First-principles data

crystal; symmetry; system; lab value; theory; remark; result
AlSc3O6; R3; uniaxial strain ε = +1.5% along [0001]; -; DFT-PBE; -; mean lateral strain ε_lat -0.330 %
Ag2In; P63/mmc; -; -; PET-MAD-S 1.6 (machine-learned potential); -; average volume per atom 19.2 Å3/atom
AlB2-type ZrB2; -; -; density 6.1 g/cm³ (theoretical density), a = 3.169, c = 3.532 Å (C32); DFT-PBEsol; -; "crystallographic density Dx 6.215 g/cm³; mean nearest-neighbour (NN) spacing 2.055 angstrom; a-axis length 3.152 angstrom; unit-cell parameter c 3.503 angstrom; ⟨dNN⟩ (Zr site, 12-fold coordination) 2.526 angstrom"
Zr2Ag; I4/mmm; uniaxial strain ε = +2% along [100]; unstrained Zr2Ag (I4/mmm): volume 21.08 Å³/atom (diffraction); MACE-MPA-0 (machine-learned potential); -; average volume per atom 21.6 Å3/atom
A15 V3Ga; Pm-3n; under biaxial strain of -1% in the (001) plane; -; DFT-PBE; -; average volume per atom 13.6 Å3/atom
ordered NbAs0.5P0.5; Imm2; [100]–[010] shear strain: +3.6%; -; DFT-PBE; -; "mean nearest-neighbour (NN) spacing 2.544 angstrom; shortest P–neighbor distance in the first coordination shell 2.532 angstrom; distance from phosphorus to the furthest atom in its first coordination sphere 2.613 angstrom"
YScIn2N4; R-3m; R-3m order with 0% unlike pairs; -; DFT (LDA); doubtful: it includes the strain energy of another functional's geometry; E_f -1.13 eV per atom
PbCaZrRuO6; F-43m; -; -; SevenNet-l3i5 (machine-learned potential); -; lowest zone-centre optic mode frequency (negative when imaginary) -176.9 1/cm